InGa3Al2P6 (space group Cm) (+1.6% biaxial strain in the (100) plane) was studied in GFN1-xTB (tight binding), where its volume equals 23.1 Å³/atom.

ordered Hf₀.₇₅Zr₀.₂₅S₂ (space group Cmmm) was studied in DFT-PBEsol, where its volume equals 19.3 Å³/atom.

Ga₁₃Ge₂ (space group R3̄m) was studied in DFT (r2SCAN), where its volume equals 23.3 Å³/atom.

Within DFT (r2SCAN), PbMo3C2Ge2 (space group Cmm2) is found to have a volume of 18.6 Å³/atom.

Ag₂AsO₃F (space group C2/c) was studied in SevenNet-0 (machine-learned potential), where its volume equals 15.2 Å³/atom.

Within r²SCAN+rVV10, PdReS4 (space group Imma) is found to have a volume of 19.3 Å³/atom.

clinoenstatite (MgSiO₃) (+2.4% strain applied along the [100] axis) was studied in PET-OMat-S (machine-learned potential), where its volume equals 10.9 Å³/atom. As measured, unstrained MgSiO3 (P21/c) has a volume of 10.61 Å³/atom (diffraction).

Mn3O4 (space group Fd-3m) (at 8 GPa) was studied in DFT-PBEsol, where its volume equals 9.4 Å³/atom. Experimentally, Mn3O4 (I41/amd) at ambient pressure has a volume of 11.22 Å³/atom (diffraction).

Within DFT (r2SCAN), In₂AgIrBa (space group I4mm) (-1% strain applied along the [110] axis) is found to have a volume of 25.3 Å³/atom.

Zn₂Hg₂SeSTe₂ (space group P3m1) (-3% strain applied along the [0001] axis) was studied in CHGNet 0.3.0 (machine-learned potential), where its volume equals 29.1 Å³/atom.

Within DFT-PBEsol, ordered Mg₀.₂₅Zn₀.₇₅O (space group Cm) (7.5 GPa) is found to have a volume of 11.3 Å³/atom.

AlB₅N₃P₃ (space group Cm) (biaxial ε∥ = -2.4%, (001) plane) was studied in PBE+D3(BJ), where its volume equals 11.4 Å³/atom.